Simulation summary

Mg2Zn3Se2Te3 [R3m]
functional: DFT-PBEsol
formation energy from the elements: -0.6 eV per atom

B20 nickel monosilicide
functional: DFT (LDA)
remark: doubtful: it includes the strain energy of another functional's geometry
formation energy from the elements: -0.5 eV per atom
experiment: NiSi (Pnma): formation enthalpy = -86.3 kJ/mol